First-principles data

crystal  symmetry  system  functional  remark  result  experiment
SrTiNiAs2(100) slab  No. 119  5.9-Å-thick slab  DFT-PBEsol  -  surface energy per unit area 1.43 J m⁻²  -
LaPd6Te2(100) slab  No. 107  4.1-Å-thick slab  BEEF-vdW  doubtful: it includes the strain energy of another functional's geometry  surface energy per unit area 0.85 J m⁻²  -
HfZr2C3(001) slab  No. 139  13.9-Å-thick slab  DFT-HSE06  -  D(E) averaged from about 0.2 eV below to about 0.2 eV above E_F 0.095 states/eV per atom  -
Ge2Si2C  No. 8  -  AM05  -  D(E) averaged from about 0.4 eV below to about 0.4 eV above E_F 0.062 states/eV per atom  -
Ru5RhPt2(11-20) slab  No. 156  5.4-Å-thick slab  DFT-PBEsol  -  D(E) averaged from about 0.2 eV below to about 0.2 eV above E_F 1.480 states/eV per atom  -
RbCuMnTeS  No. 20  -  DFT-r2SCAN  not the ground state; doubtful  harmonic average of the effective mass of holes over crystal directions 0.660 m_e  -
Pt2Si  No. 157  Zn_{Pt} center (4-fold site), substituted fraction x = 1/18  HSE12s  -  D(E) averaged from about 0.4 eV below to about 0.4 eV above E_F 0.102 states/eV per atom  -
Ga2Al3N4P  No. 119  C_{N} center (next to 4 Al), substituted fraction x = 1/20  DFT-HSE06  -  calculated widest band gap in the vicinity of the Fermi level 0.477 eV; calculated energy gap between occupied and unoccupied states 0.000 eV  -
In2GaP2As  No. 164  -  DFT-HSE06  -  D(E) averaged from about 0.4 eV below to about 0.4 eV above E_F 0.375 states/eV per atom  -
AlGa3Ge4O14  P1  -  DFT-r2SCAN  -  average distance from Ga to its 5 nearest neighbors 1.922 Å  -
YNbN2O  Pmc21  (010) surface, 12.3 Å film  HISS  -  calculated energy gap 3.44 eV  -
3R-MoS2  R3m  Ge substituting for Mo, 1 in 16  r²SCAN+D3(BJ)  doubtful: the moment doesn't fit the electron count, so bands are partly filled on this k-mesh  cell spin magnetic moment 1.75 Bohr magnetons; maximum site-projected spin moment 0.201 Bohr magnetons  -
ordered Ga0.5Al0.5P(001) slab  No. 10  6.5-Å-thick slab  PBEsol+D3(BJ)+SOC  -  electron affinity 3.36 eV  -
VPt3S8  P-3m1  -  rVV10  -  D(E) averaged from about 0.4 eV below to about 0.4 eV above E_F 0.307 states/eV per atom; spin polarization near the Fermi level 65.96 %; maximum site-projected spin moment 1.249 Bohr magnetons  -
Ti2Co2Cu(100) slab  No. 127  10.0-Å-thick slab  r²SCAN+rVV10  -  electron work function 4.02 eV  -
WPt4Cu3  I4/mmm  (100) surface, 7.8 Å film  BEEF-vdW  -  electron work function 5.29 eV  -
Ag2CdSiS4  Pmn21  -  DFT-PBEsol  doubtful  average high-frequency dielectric constant 6.822; zero-frequency electronic refractive index (directional average) 2.612  -
CaRh2GaSi(100) slab  No. 129  6.2-Å-thick slab  MACE-MPA-0 (machine-learned potential)  -  surface energy per unit area 1.20 J m⁻²  -
HfS3  No. 11  Mg_{Hf} center, 12.5% Mg doping  HSE06+D3  doubtful: the cells may be in different spin or electronic states, so their differences needn't come from the stated change  calculated widest band gap in the vicinity of the Fermi level 0.987 eV; calculated energy gap between occupied and unoccupied states 0.987 eV; cell spin magnetic moment 2 Bohr magnetons; maximum site-projected spin moment 0.323 Bohr magnetons  undoped HfS3 (ZrSe3 type, P21/m): optical gap 1.95 eV (diffuse reflectance spectroscopy)
GdSc3Cu16Ga4  No. 215  -  DFT-PBEsol  -  volume per atom 13.7 Å^3/atom  -
Ag7Cu3  P4/mmm  (110) surface, 4.0 Å film  optB88-vdW  -  electron work function 4.58 eV  -
NbNi2Al(110) slab  No. 123  9.8-Å-thick slab  DFT-HSE06  -  calculated energy gap 0.00 eV  bulk NbNi2Al (Fm-3m): band gap 0 eV (a metal, no gap)
Y8C3N  No. 166  Hf_{Y} center (next to 2 C and 1 N), 3.12% Hf doping  DFT-r2SCAN  -  D(E) averaged from about 0.4 eV below to about 0.4 eV above E_F 0.698 states/eV per atom  -
Pd3In  No. 221  -  vdW-DF-C09  -  D(E) averaged from about 0.4 eV below to about 0.4 eV above E_F 0.767 states/eV per atom  -